{"compound": "Na2Cu2CrTe4", "space_group": "C2/m", "method": "DFT (PBEsol)", "calculated bandgap [eV]": 0.0}
{"compound": "La7LuSi8O28", "space_group": "P1", "method": "DFT (PBEsol)", "Hill-averaged shear modulus GH [GPa]": 31.26, "E_Hill [GPa]": 86.11, "maximum zone-centre vibrational frequency of the computational cell [1/cm]": 980.0, "enthalpy of mixing ΔH_mix from the P43212 end members Lu2Si2O7 and La2Si2O7 [meV/atom]": 8.274, "ν_VRH": 0.377, "longitudinal wave velocity of the polycrystalline aggregate [km/s]": 5.568}
{"compound": "Cu6Zn5Ge", "space_group": "P2/m", "method": "DFT (PBEsol)", "density of states within about 0.4 eV of the Fermi energy [states/eV per atom]": 0.263, "Hill-averaged shear modulus GH [GPa]": 46.59, "E_Hill [GPa]": 125.1, "ν_VRH": 0.343, "longitudinal wave velocity of the polycrystalline aggregate [km/s]": 4.748, "vt (polycrystal) [km/s]": 2.322}
{"compound": "LaRh4Ge2", "space_group": "P42/mnm", "method": "DFT (PBEsol)", "lowest q = 0 optical phonon frequency ν_opt (minus sign if imaginary) [1/cm]": 73.83}
{"compound": "(11-20)-oriented hexagonal HfB2 surface", "system": "10.9 Å film", "measured": "bulk HfB2 (P6/mmm): band gap = 0 eV (a metal, no gap)", "method": "r2SCAN meta-GGA", "calculated bandgap [eV]": 0.0}
{"compound": "MnCu2Ga", "space_group": "P4/mmm", "system": "Sn_{Ga} defect, 1 in 8", "method": "r2SCAN meta-GGA", "energy of substitution [eV]": 0.7}
{"compound": "Zr2Cu2P3", "space_group": "P-1", "method": "HISS", "density of states within about 0.4 eV of the Fermi energy [states/eV per atom]": 0.266}
{"compound": "Ge5Si4C", "space_group": "Cm", "system": "neutral Si vacancy (site 3 of 4), 30-atom cell, from the pure elements", "method": "HSE06 hybrid DFT", "remark": "doubtful: it includes the strain energy of another functional's geometry", "formation energy E_f [eV]": 1.3}
{"compound": "YCuIn5", "space_group": "P4/mmm", "method": "DFT-LDA", "density of states within about 0.4 eV of the Fermi energy [states/eV per atom]": 0.415}
{"compound": "PtSn4", "space_group": "Ccce", "measured": "volume = 23.39 Å³/atom (diffraction)", "method": "MACE-MPA-0 (machine-learned potential)", "V/N [A^3/atom]": 25}
{"compound": "LiBrF4", "space_group": "I-4", "system": "S_{Br} defect, 25% S", "method": "AM05", "total magnetic moment per cell [μ_B]": 1, "largest local magnetic moment (spin contribution) [μ_B]": 0.419}
{"compound": "MgSn2", "space_group": "R32", "system": "Sn_{Mg} (q = 0) defect, 24-atom cell", "method": "DFT-LDA", "remark": "doubtful", "density of states within about 0.4 eV of the Fermi energy [states/eV per atom]": 0.414}
{"compound": "ordered HfS1.4Se0.6", "space_group": "Cm", "system": "two-dimensional crystal, 1 layer", "method": "HISS", "remark": "doubtful", "electron effective mass [m0]": 0.41}
{"compound": "(001)-oriented CoNi surface", "space_group": "Pnma", "system": "9.9 Å film", "method": "AM05", "remark": "doubtful", "density of states within about 0.2 eV of the Fermi energy [states/eV per atom]": 1.234, "spin polarization near the Fermi level [%]": -83.08}
{"compound": "HgIrCl6", "space_group": "C2", "method": "vdW-DF-cx", "remark": "doubtful", "V/N [A^3/atom]": 25}
{"compound": "WMoGeSi3", "space_group": "Cmcm", "method": "DFT (PBEsol)", "θD from elastic constants [K]": 625.0}
{"compound": "Mg2ZnO3", "space_group": "P42/mmc", "system": "Cd_{Zn} defect, 1 in 8", "method": "r2SCAN meta-GGA", "energy of substitution [eV]": 1.1}
{"compound": "(110)-oriented VMo surface", "space_group": "Fd-3m", "system": "17.2 Å film", "method": "DFT-LDA", "remark": "doubtful: it includes the strain energy of another functional's geometry", "surface energy σ [J/m^2]": 3.1}
{"compound": "ordered Sc0.5In0.5N", "space_group": "P-4m2", "method": "r2SCAN meta-GGA", "lattice constant a [Å]": 3.509, "c [Å]": 4.871}
{"compound": "(11-20)-oriented ZnAlSbTe surface", "space_group": "R3m", "system": "4.3 Å film", "method": "HSE06 hybrid DFT", "electron affinity (EA) [eV]": 3.2}
{"compound": "CeNiB4", "space_group": "I4/mmm", "system": "Va_{Ni} (q = 0) defect, 24-atom cell", "method": "r2SCAN meta-GGA", "density of states within about 0.4 eV of the Fermi energy [states/eV per atom]": 0.775}
{"compound": "Ca2AuO2Br", "space_group": "R-3m", "method": "HISS+SOC", "calculated direct gap Eg,dir [eV]": 4.062}
{"compound": "Y6GaBi2", "space_group": "P31m", "system": "La_{Y} defect (11-fold site), 1 in 18", "method": "r2SCAN meta-GGA", "lattice constant a [Å]": 8.346, "c [Å]": 4.335, "avg. dopant–NN distance (11 neighbors) [Å]": 3.530, "per-atom volume change ΔV/V0 [%]": 0.762}
{"compound": "Y2Sc3InN6", "space_group": "P4mm", "method": "r2SCAN+SOC", "calculated widest DOS gap near the Fermi level EF [eV]": 0.570, "calculated occupied-unoccupied gap [eV]": 0.570}
{"compound": "(100)-oriented TbIr2B2 surface", "space_group": "Fddd", "system": "4.4 Å film", "method": "r2SCAN meta-GGA", "net magnetic moment μ [Bohr magnetons per atom]": 1.2}
{"compound": "Ba4N2F", "space_group": "R-3m", "method": "DFT-LDA", "density of states within about 0.4 eV of the Fermi energy [states/eV per atom]": 0.269}
{"compound": "V6WSi", "space_group": "Pm-3", "system": "Mo_{V} defect, 1 in 24", "method": "r2SCAN+SOC", "energy of substitution [eV]": 0.0}
{"compound": "(010)-oriented ordered LaP0.2As0.8 surface", "space_group": "Immm", "system": "9.1 Å film", "method": "vdW-DF3-opt1", "vacuum work function [eV]": 3.8}
{"compound": "ordered Ta0.2Nb0.8", "space_group": "I4/m", "system": "Mo_{Ta} defect, 1 in 5", "method": "HSEsol", "density of states within about 0.4 eV of the Fermi energy [states/eV per atom]": 1.102}
{"compound": "CdGa5Al5O16", "space_group": "Cm", "system": "Va_{Ga} (q = 0) defect (site 1 of 4), 27-atom cell", "method": "r2SCAN+D4", "total magnetic moment per cell [μ_B]": 3, "largest local magnetic moment (spin contribution) [μ_B]": 0.585}
{"compound": "(100)-oriented W5Mo surface", "space_group": "C2/m", "system": "4.7 Å film", "method": "EAM (force field)", "surface energy σ [J/m^2]": 3.1}
{"compound": "BeCd3S4", "space_group": "P-43m", "method": "LMBJ", "calculated widest DOS gap near the Fermi level EF [eV]": 3.037, "calculated occupied-unoccupied gap [eV]": 3.037}